{"formula": "tetragonal SnHfSr₂O₆", "sg": "I4/m, #87", "case": "-1.5% isotropic strain within the (001) plane", "xc": "PBEsol", "V/N [Å3/atom]": 13}
{"formula": "cubic SiTi", "sg": "Fm3̄m, #225", "xc": "revPBE", "V/N [Å3/atom]": 17}
{"formula": "rhombohedral trinickel boride", "sg": "R3̄c, #167", "xc": "SevenNet-0 (machine-learned potential)", "V/N [Å3/atom]": 10, "experiment": "Ni3B (Pnma): volume = 9.48 Å³/atom (293 K, diffraction)"}
{"formula": "hexagonal NiIr₁₁", "sg": "P6̄m2, #187", "case": "P = 6 GPa", "xc": "PET-OMAD-S (machine-learned potential)", "V/N [Å3/atom]": 14}